First-principles data

Crystal	Functional	Lattice constant a [Å]	Lattice constant c [Å]	Density [g/cm³]	Mean distance to the nearest neighbour [Å]	lab value
ζ′-SnAu₅	PBE	5.161	14.74	16.16	2.943	a = 5.092, c = 14.333 Å (diffraction), density 17.08 g/cm³ (ζ', hcp)